DFT results

TaCu₃SeS₃ (R3m, #160) by HSE06 hybrid DFT -> computed band gap 2.8 eV
GdBiTe (gadolinium bismuth telluride) (P4/nmm, #129) by r2SCAN meta-GGA -> magnetic moment per atom 0.0 μ_B/atom
LiReF₈ (lithium rhenium fluoride) (P4/nnc, #126) by r2SCAN meta-GGA -> E_f -2.3 eV/atom
K2CaY2Se5 (R3m) by r2SCAN+rVV10 -> mean atomic volume 28 Å3/atom
VN (R-3m) by DFT (PBE) -> crystal density 6.25 g/cm3, signed distance to the hull of all other phases (positive above) 78 meV/atom, cohesive energy 6.42 eV/atom, electronic density of states at the Fermi level N(EF) 0.41 per eV per atom [experiment: VN (Fm-3m): density = 6.1 g/cm³ (given as specific gravity); VN (cubic, Fm-3m): cohesive energy = 6.24 eV per atom (atomization enthalpy at 298 K, thermochemical cycle)]
K-Au-Sn compound K₄Au₇Sn₂ (R-3m, #166) by r2SCAN meta-GGA -> mean atomic volume 30 Å3/atom
HfW2Te4S2 (Pm) by r2SCAN meta-GGA -> E_f -0.7 eV/atom
UO₃ (uranium trioxide) (Cmcm, #63) by r2SCAN meta-GGA -> crystal density 5.92 g/cm3, signed distance to the hull of all other phases (positive above) 35 meV/atom, cohesive energy 6.68 eV/atom [experiment: UO3 (orthorhombic): density = 7.29 g/cm³]
Tl₆PtI₄ (thallium platinum iodide) (Im-3m, #229) by r2SCAN+rVV10 -> magnetic moment per atom 0.0 μ_B/atom
ReN2Cl3 (Cm) by r2SCAN+rVV10 -> E_f -0.6 eV/atom
CsTaF₆ (cesium hexafluorotantalate) (P4₂/mcm, #132) by HSE06 hybrid DFT -> computed band gap 8.7 eV
Mn2C (P-3m1) by r2SCAN meta-GGA -> E_f 0.0 eV/atom
Mg₃ScN₃ (magnesium scandium nitride) (P6₃/mmc, #194) by r2SCAN meta-GGA -> E_f -1.2 eV/atom
Yb₂InGe₂ (ytterbium indium germanide) (P4/mbm, #127) by the free ion's multiplets -> μ_eff (free f ion, 300 K) 4.5 Bohr magnetons
Sr₂TiVO₆ (strontium titanium vanadium oxide) (Fm-3m, #225) by r2SCAN meta-GGA -> computed band gap 0.0 eV
Hf-Au-Al compound HfAuAl (R3m, #160) by r2SCAN meta-GGA -> mean atomic volume 19 Å3/atom
Na₃GaS₃ (sodium gallium sulfide) (P2₁/c, #14) by r2SCAN meta-GGA -> crystal density 2.49 g/cm3, signed distance to the hull of all other phases (positive above) -2 meV/atom, cohesive energy 3.36 eV/atom
Ra₂FeMoO₆ (radium iron molybdenum oxide) (I4/mmm, #139) by r2SCAN meta-GGA -> mean atomic volume 14 Å3/atom
U₃P₂S₂ (I-4, #82) by r2SCAN meta-GGA -> E_f -1.6 eV/atom
CdGeP₂ (cadmium germanium phosphide) (P-4m2, #115) by r2SCAN meta-GGA -> mean atomic volume 22 Å3/atom [experiment: CdGeP2 (I-42d): volume = 22.15 Å³/atom (diffraction)]
ReOsSi₄ (rhenium osmium silicide) (Cm, #8) by r2SCAN meta-GGA -> mean atomic volume 14 Å3/atom
La₂Hf₃N₆ (lanthanum hafnium nitride) (I4/mmm, #139) by r2SCAN meta-GGA -> mean atomic volume 15 Å3/atom
BeSbF5 (P-3m1) by r2SCAN+rVV10 -> mean atomic volume 16 Å3/atom
Rh₃Te (rhodium telluride) (P6₃/mmc, #194) by DFT (PBE) -> crystal density 11.45 g/cm3, signed distance to the hull of all other phases (positive above) 190 meV/atom, cohesive energy 4.87 eV/atom, electronic density of states at the Fermi level N(EF) 1.16 per eV per atom
Cr₂SiO₄ (chromium(II) orthosilicate) (Fddd, #70) by PBE+U -> mean atomic volume 12 Å3/atom [experiment: volume = 10.89 Å³/atom (diffraction)]
BeSiN₂ (beryllium silicon nitride) (Cmmm, #65) by the RPA on formation and cohesion (on PBEsol's orbitals) -> random-phase-approximation (RPA) formation energy -1.26 eV/atom, E_coh (RPA) 5.55 eV/atom
W₂IrB₆ (tungsten iridium boride) (R-3m, #166) by r2SCAN meta-GGA -> E_f -0.3 eV/atom
Ca₂PbS₃ (calcium lead sulfide) (P-3m1, #164) by r2SCAN meta-GGA -> E_f -1.8 eV/atom
CsYTe₄ (cesium yttrium telluride) (P4/nbm, #125) by r2SCAN+rVV10 -> E_f -1.1 eV/atom
Tm₂CO (R-3m, #166) by r2SCAN meta-GGA (remark: 4f moments left out) -> magnetic moment per atom 0.0 μ_B/atom
Pt2BrCl3 (P21) by r2SCAN+rVV10 -> E_f -0.5 eV/atom
NaCaHoH₆ (sodium calcium holmium hydride) (P-6, #174) by r2SCAN meta-GGA (remark: 4f moments left out) -> magnetic moment per atom 0.0 μ_B/atom